LiFe6Ge4 (R-3m); PET-OMat-S (machine-learned potential); volume: 12.9 Å³ per atom [lab value: volume = 13.13 Å³/atom (diffraction)]
Fe2Ni3 (Immm); GGA-PBE; volume: 11.3 Å³ per atom
GaAlP2 (P-4m2); PET-MAD-S 1.6 (machine-learned potential); volume: 20.4 Å³ per atom
In4GaSb5 (Imm2); MACE-MPA-0 (machine-learned potential); volume: 34.8 Å³ per atom